Calculations on Ni8Al4Bi3Sb (Cm) with PET-OMat-S (machine-learned potential) yield a V/N of 16 Å^3/atom.

With DFT-PBE, we obtain for Y4P2Se3 (P-43m, #215) a V/N of 32 Å^3/atom.

Calculations on CsTlBr3 (Pm-3m) with MACE-MPA-0 (machine-learned potential) yield a V/N of 41 Å^3/atom.

Calculations on Ga3Al2As5 (Cm, #8) with DFT-PBEsol yield a V/N of 23 Å^3/atom.

Calculations on TiSnS4 (Imma, #74) with DFT-PBE yield a V/N of 22 Å^3/atom.

In experiments on SiO2 (P3221), the volume is 12.54 Å³/atom (diffraction). With DFT-PBEsol, we obtain for alpha-quartz SiO2 a V/N of 13 Å^3/atom.

As measured, WP2 (C2/m) has a volume of 14.60 Å³/atom (diffraction). Calculations on monoclinic WP2 with DFT-PBEsol yield a V/N of 14 Å^3/atom.

With PBE+U, we obtain for Sr2TiSnO6 (I4/m, #87) a V/N of 13 Å^3/atom.

With r2SCAN+D4, we obtain for CdBrCl (Cm, #8) a V/N of 27 Å^3/atom.

Calculations on Mg6SiSnGe (Imm2, #44) with PBE+D3(BJ) yield a V/N of 22 Å^3/atom.

With DFT-PBE, we obtain for InAl3P4 (Cm, #8) a V/N of 22 Å^3/atom.

With DFT-PBEsol, we obtain for In2GaAs3 (Imm2, #44) a V/N of 26 Å^3/atom.

With PET-OMat-S (machine-learned potential), we obtain for TiGeSi (F222, #22) a V/N of 15 Å^3/atom.

With MACE-MPA-0+D3(BJ) (machine-learned potential), we obtain for BaAl2B2O7 (R32, #155) a V/N of 15 Å^3/atom.

With PET-OMAD-S (machine-learned potential), we obtain for Sc2In3AlN6 (C2/m, #12) a V/N of 11 Å^3/atom.

Calculations on TiNbO4 (Cmmm) with DFT-PBEsol yield a V/N of 11 Å^3/atom.